Calculations on Sn3SSeTe (P3m1) with PET-MAD-S 1.6 (machine-learned potential) yield a volume of 28.6 A^3/atom.
Calculations on ordered NbSe₀.₅S₀.₅ (No. 187) with DFT-PBEsol yield a near-Fermi-level density of states (DOS, window half-width ≈ 0.2 eV) of 0.710 states/eV per atom and an average Fermi velocity of 4.634 10⁵ m/s.
With PET-OMat-S+D3(BJ) (machine-learned potential), we obtain for In2S3 (R-3m) (+1.5% biaxial strain in the (0001) plane) an E(ε) − E(0) of 4.080 meV atom⁻¹ and a mean biaxial stress (tension positive) of 1.940 GPa.
With DFT-PBEsol, we obtain for FeCo₂Pt (No. 47) a computed bandgap energy of 0.00 eV.
Calculations on Mo₂F₅ (No. 15) (with the lattice vectors of Cr₂F₅) with DFT-r2SCAN yield a net spin moment of 1.00 μ_B/atom.
Calculations on Y₂ScAlO₆ (No. 87) (at a pressure of 4 GPa) with DFT-PBEsol yield a conduction-band effective mass of 0.79 m_e.
With vdW-DF, we obtain for LaAlO₃ (No. 160) (remark: doubtful: it includes the strain energy of another functional's geometry) an E_f of -2.65 eV/atom. In experiments on LaAlO3 (perovskite, R-3c), the formation enthalpy is -1801.6 kJ/mol (298 K).
With LDA (VWN), we obtain for Mg₃SSe₂ (No. 156) a conduction-band effective mass of 0.20 m_e.
Calculations on AlNbO₄ (No. 115) (at a pressure of 6 GPa) with MACE-MPA-0 (machine-learned potential) yield a volume of 9.9 A^3/atom.
With DFT (LDA), we obtain for siderite (FeCO₃) (with the lattice vectors of MnCO₃) a net spin moment of 0.00 μ_B/atom.
Calculations on ordered Si₁.₅Ge₀.₅C (No. 44) (ε_biax = -2% in the (001) plane) with PET-OMat-S (machine-learned potential) yield a volume of 13.0 A^3/atom.
With PET-OMAD-S (machine-learned potential), we obtain for ordered CdSe₀.₈Te₀.₂ (No. 44) (remark: without LO-TO splitting) a highest phonon wavenumber at q = 0 (without LO–TO splitting) of 190 cm⁻¹.
With DFT-r2SCAN, we obtain for ordered Hf₀.₂₅Zr₀.₅Ti₀.₂₅Si (No. 25) a longest Hf bond length in the first coordination shell of 3.147 Å.
With vdW-DF, we obtain for ordered W₀.₇₅Mo₀.₂₅Se₂ (No. 25) (ε_biax = +1.5% in the (010) plane) a computed lowest direct bandgap of 1.245 eV.
Calculations on Ti₃W₃Zn₄ (No. 38) with DFT (LDA) (remark: doubtful: it includes the strain energy of another functional's geometry) yield an E_f of 0.14 eV/atom.
With DFT-PBE, we obtain for Sb₂AlP₃ (No. 164) (remark: without LO-TO splitting) a highest phonon wavenumber at q = 0 (without LO–TO splitting) of 264 cm⁻¹.
With DFT-PBEsol, we obtain for TiCo (No. 221) a near-Fermi-level density of states (DOS, window half-width ≈ 0.4 eV) of 1.164 states/eV per atom, a DOS spin polarization near E_F of 10.33 %, a highest Gamma-point phonon wavenumber of the calculated cell of 281.2 cm⁻¹ and a maximum spin magnetic moment on a single atom of 0.696 μB.
With DFT-PBE, we obtain for ordered In₀.₅Al₀.₅Sb₀.₂₅As₀.₅P₀.₂₅ (No. 25) an E_f of -0.29 eV/atom.
With DFT-r2SCAN, we obtain for ordered Cd₀.₁₂₅Zn₀.₈₇₅O (No. 38) an E_f of -1.56 eV/atom.
With DFT-HSE06, we obtain for rutile NiF₂ (No. 136) (ε_biax = +1.6% in the (001) plane) a net spin moment of 0.00 μ_B/atom.
Calculations on a nanosheet of PtTe₂ with DFT-PBEsol yield an average in-plane Young's modulus Y_2D of 62.89 N/m.
With DFT-PBEsol, we obtain for Mn₃ZnN (No. 221) (ε_biax = -2% in the (001) plane) a volume of 10.0 A^3/atom. Experimentally, unstrained Mn3ZnN (Pm-3m) has a volume of 11.88 Å³/atom (diffraction).
Calculations on ordered In₀.₂₅Ga₀.₇₅P (No. 115) with PET-OMat-S+D3(BJ) (machine-learned potential) yield an E_f of -0.33 eV/atom.
With SevenNet-l3i5 (machine-learned potential), we obtain for CrS2 (P-3m1) (remark: doubtful: it includes the strain energy of another functional's geometry) an E_f of -0.54 eV/atom.
With DFT-PBEsol, we obtain for a nanosheet of ordered GaSe₀.₅S₀.₅ a lattice constant a of 3.669 Å, a mean nearest-neighbor separation of 2.407 Å, a vertical height h between the lowest and highest atoms of 4.729 Å, a minimum first-shell distance around Ga of 2.369 Å and a longest Ga bond length in the first coordination shell of 2.446 Å.
Calculations on BaSrTi2O6 (Cm) (-3% biaxial strain in the (001) plane) with DFT-PBE (remark: doubtful) yield a conduction-band effective mass of 0.65 m_e.
Calculations on Co₂Cu₃Al₂ (No. 160) (ε_biax = -1% in the (0001) plane) with DFT-PBEsol yield a volume of 11.8 A^3/atom.
With PET-OMat-S (machine-learned potential), we obtain for ordered Ga₀.₇₅In₀.₂₅Sb (No. 160) an elastic stiffness constant C44 of 21.19 GPa.
With DFT-PBE, we obtain for PbCaZrHfO₆ (No. 216) an E_f of -2.86 eV/atom.
Calculations on ordered Ge₀.₂₅Si₀.₇₅O₂ (No. 5) (+1.6% (001) biaxial strain, out-of-plane dimension fixed) with PBE+D3(BJ) yield an orientationally averaged effective hole mass (harmonic average) of 2.422 m_e.
Calculations on ordered Hf₀.₅Ti₀.₅Te₂ (No. 65) with MACE-MPA-0 (machine-learned potential) (remark: without LO-TO splitting) yield a highest phonon wavenumber at q = 0 (without LO–TO splitting) of 201 cm⁻¹.
With DFT-PBEsol, we obtain for ordered BaTiSe₁.₅Te₁.₅ (No. 187) a near-Fermi-level density of states (DOS, window half-width ≈ 0.2 eV) of 0.430 states/eV per atom.